Computed values

AGSe (space group R-3m), cell parameters taken from AgInSe2 by rMS-RPBEl → density of states within about 0.2 eV of the Fermi level 0.308 states/eV per atom, mean Fermi velocity 4.207 10⁵ m/s
RhPt (space group P4/mmm) by DFT-LDA → density of states within about 0.2 eV of the Fermi level 1.696 states/eV per atom, Drude plasma energy (mean over directions) 9.378 eV, Drude plasma energy (in the basal plane) 9.232 eV, Drude plasma energy (along c) 9.662 eV, resistivity times mean free path, ρλ (mean over directions) 3.173 10⁻¹⁶ Ω m², resistivity times mean free path, ρλ (in the basal plane) 3.241 10⁻¹⁶ Ω m²
Nb2TaSiC4 (space group P3m1), under 4.5 GPa by GGA-PBEsol → density of states within about 0.2 eV of the Fermi level 0.446 states/eV per atom
Ca2BiSb2 (space group Immm), +1.2% biaxial strain in the (100) plane by rev-vdW-DF2 → density of states within about 0.2 eV of the Fermi level 0.457 states/eV per atom, energy relative to the unstrained cell 1.748 meV/atom, mean in-plane stress, positive in tension 0.695 GPa
cobalt monosilicide (space group Pnma), under biaxial strain of -2.4% in the (001) plane by LDA (VWN) → density of states within about 0.2 eV of the Fermi level 0.462 states/eV per atom
Pt3ZrSi2 (space group P6/mmm) by r²SCAN → density of states within about 0.2 eV of the Fermi level 0.752 states/eV per atom, shear modulus (Hill average) 49.53 GPa, Young's modulus (Hill average) 137.6 GPa, elastic constant C11 255.9 GPa, elastic constant C12 170.3 GPa, elastic constant C13 164.1 GPa
MoTi2HfN4 (space group P3m1) by revTPSS → density of states within about 0.2 eV of the Fermi level 0.563 states/eV per atom
In3MgBa (space group I-4m2) by vdW-DF-C09 → density of states within about 0.2 eV of the Fermi level 0.320 states/eV per atom
GaIn3Te6 (space group R3) by GGA-PBEsol → density of states within about 0.2 eV of the Fermi level 0.161 states/eV per atom
AuRhLa2 (space group Amm2) by r²SCAN → density of states within about 0.2 eV of the Fermi level 0.632 states/eV per atom, mean Fermi velocity 4.671 10⁵ m/s, Drude plasma energy (mean over directions) 4.103 eV, resistivity times mean free path, ρλ (mean over directions) 15.97 10⁻¹⁶ Ω m²
Cu3Ni (space group R-3m) by optB88-vdW+SOC → density of states within about 0.2 eV of the Fermi level 0.494 states/eV per atom
Cu4InEr (space group F-43m), cell parameters taken from ErAuCu4 by r²SCAN → density of states within about 0.2 eV of the Fermi level 0.396 states/eV per atom, spin polarisation near the Fermi level -76.36 %, largest spin moment on one atom 2.912 μB
SnSeTe (space group P-3m1), -1.5% biaxial strain in the (0001) plane by HISS → density of states within about 0.2 eV of the Fermi level 0.295 states/eV per atom
Sc2GeTe (space group P6_3/mmc), +3.6% axial strain in the [11-20] direction by r2SCAN+SOC → density of states within about 0.2 eV of the Fermi level 0.156 states/eV per atom, energy relative to the unstrained cell 9.214 meV/atom, uniaxial stress, positive in tension 3.523 GPa
Ga2CuPt4Y (space group P4/mmm), cell parameters taken from YRh4CuGa2 by GGA-PBEsol → density of states within about 0.2 eV of the Fermi level 0.538 states/eV per atom
Cu5ZrP (space group P4/mmm) by HSE → density of states within about 0.2 eV of the Fermi level 0.550 states/eV per atom, shear modulus (Hill average) 22.45 GPa, Young's modulus (Hill average) 63.18 GPa, elastic constant C11 158.0 GPa, elastic constant C12 91.24 GPa, elastic constant C13 93.19 GPa
AlNbTiC (space group P-6m2) by SCAN+rVV10 → density of states within about 0.2 eV of the Fermi level 0.339 states/eV per atom
Ru2Mo2CN (space group Imm2) by HSE12s+SOC → density of states within about 0.2 eV of the Fermi level 0.534 states/eV per atom
PdY2Si (space group Amm2) by r²SCAN → density of states within about 0.2 eV of the Fermi level 0.491 states/eV per atom, mean Fermi velocity 3.382 10⁵ m/s, Drude plasma energy (mean over directions) 2.635 eV, resistivity times mean free path, ρλ (mean over directions) 27.89 10⁻¹⁶ Ω m²
Ti2VSe6 (space group R-3), cell parameters taken from SnTi2Se6 by optB88-vdW+SOC → density of states within about 0.2 eV of the Fermi level 0.614 states/eV per atom, largest spin moment on one atom 1.311 μB, largest orbital moment on one atom, in size 0.034 μB
WPt2 (space group Immm), at 4 GPa by HSE → density of states within about 0.2 eV of the Fermi level 0.428 states/eV per atom, mean Fermi velocity 6.903 10⁵ m/s
L10 PtCo (space group P4/mmm) by DFT-LDA → density of states within about 0.2 eV of the Fermi level 1.131 states/eV per atom, mean Fermi velocity 4.002 10⁵ m/s, spin polarisation near the Fermi level -52.32 %, largest spin moment on one atom 1.762 μB [measured: ordered moment 1.7 μB (for Co, on a powder)]
Zr3MgN (space group Pmmm), under biaxial strain of -3.6% in the (100) plane by WC → density of states within about 0.2 eV of the Fermi level 0.545 states/eV per atom
A15 V3Ge, -1.5% axial strain in the [001] direction by GGA-PBEsol → density of states within about 0.2 eV of the Fermi level 1.464 states/eV per atom, energy relative to the unstrained cell 0.052 meV/atom, uniaxial stress, positive in tension -2.088 GPa